Simulation summary

Within PET-OMat-S (machine-learned potential), monoclinic MgPb₂SnTe₄ [C2/m] (remark: without LO-TO splitting) is found to have a top optical phonon of 169 cm⁻¹.
Ru2NiAl3 [P-3m1] (+1.5% biaxial strain in the (0001) plane) was studied in PBEsol (remark: without LO-TO splitting), where its top optical phonon equals 369 cm⁻¹.
Within r²SCAN, chalcopyrite cadmium germanium phosphide (+0.5% (001) biaxial strain) (remark: without LO-TO splitting) is found to have a top optical phonon of 381 cm⁻¹.
Within PBEsol, monoclinic Ga₃In₂P₄Sb [Cm] (remark: without LO-TO splitting) is found to have a top optical phonon of 359 cm⁻¹.
tetragonal FeLuOY₂ [P4/mmm] (at a pressure of 15 GPa) was studied in PBEsol (remark: without LO-TO splitting), where its top optical phonon equals 563 cm⁻¹.
triclinic GaPSSe₃ [P1] was studied in r²SCAN (remark: without LO-TO splitting), where its top optical phonon equals 508 cm⁻¹.
rhombohedral Br₂FrK [R-3m] (with the lattice vectors of FrKCl₂) was studied in r²SCAN (remark: without LO-TO splitting), where its top optical phonon equals 144 cm⁻¹.
wurtzite gallium phosphide [P6₃mc] (at a pressure of 1.5 GPa) was studied in r²SCAN (remark: without LO-TO splitting), where its top optical phonon equals 383 cm⁻¹. Measurements on GaP (zincblende, F-43m) at ambient pressure find a highest zone-centre phonon of 365 cm⁻¹ (quoted experimental phonon frequency).
Within HSE06, tetragonal AgRuTiY [P4mm] (remark: without LO-TO splitting) is found to have a top optical phonon of 279 cm⁻¹.
Within r²SCAN, trigonal Al₄GaInP₆ [P3m1] (-3% (0001) biaxial strain) (remark: without LO-TO splitting) is found to have a top optical phonon of 496 cm⁻¹.
tetragonal Co₃TaTi₄ [P4/mmm] was studied in EAM (force field) (remark: without LO-TO splitting), where its top optical phonon equals 265 cm⁻¹.
Within rev-vdW-DF2, tetradymite-type Bi₂SeTe₂ (remark: without LO-TO splitting) is found to have a top optical phonon of 145 cm⁻¹. As measured, Bi2SeTe2 (R-3m) has a highest zone-centre phonon of 157.7 cm⁻¹ (8 K, Raman scattering).
Within PBEsol, tetragonal ordered LiCl₀.₅I₀.₅ [I-42d] (-1.5% (001) biaxial strain) (remark: without LO-TO splitting) is found to have a top optical phonon of 394 cm⁻¹.
Within HSE06, orthorhombic Pt₅Ta [Cmmm] (remark: without LO-TO splitting) is found to have a top optical phonon of 182 cm⁻¹.
cubic BaSnSr [F-43m] was studied in PBEsol (remark: without LO-TO splitting), where its top optical phonon equals 98 cm⁻¹.
RuCu3 [Pm-3m] was studied in HSE06 (remark: without LO-TO splitting), where its top optical phonon equals 244 cm⁻¹.
Sc2RuAl [P4/mmm] (at 1.5 GPa) was studied in PET-OMat-S (machine-learned potential) (remark: without LO-TO splitting), where its top optical phonon equals 323 cm⁻¹.
monoclinic Se₃Sn₂TeZn₂ [C2] was studied in MACE-MPA-0 (machine-learned potential) (remark: doubtful: it relaxed to a cell whose proportions differ from the given one's by over 8%; without LO-TO splitting), where its top optical phonon equals 189 cm⁻¹.
Within PBEsol, HfCuGe [P63/mmc] (remark: without LO-TO splitting) is found to have a top optical phonon of 274 cm⁻¹.
Within r²SCAN, trigonal HfMnN₂ [P3m1] (with the lattice vectors of ZnHfN₂) (remark: without LO-TO splitting) is found to have a top optical phonon of 694 cm⁻¹.
Within HSE06, TiHg [P4/nmm] (remark: without LO-TO splitting) is found to have a top optical phonon of 291 cm⁻¹.
Within LDA, hexagonal CoGeV [P6₃/mmc] (remark: without LO-TO splitting) is found to have a top optical phonon of 307 cm⁻¹.
Within PET-OMAD-S (machine-learned potential), rhombohedral CdInSSb [R3m] (remark: without LO-TO splitting) is found to have a top optical phonon of 272 cm⁻¹.
Within r²SCAN, TiMo2TaSi4 [Pmm2] (remark: without LO-TO splitting) is found to have a top optical phonon of 421 cm⁻¹.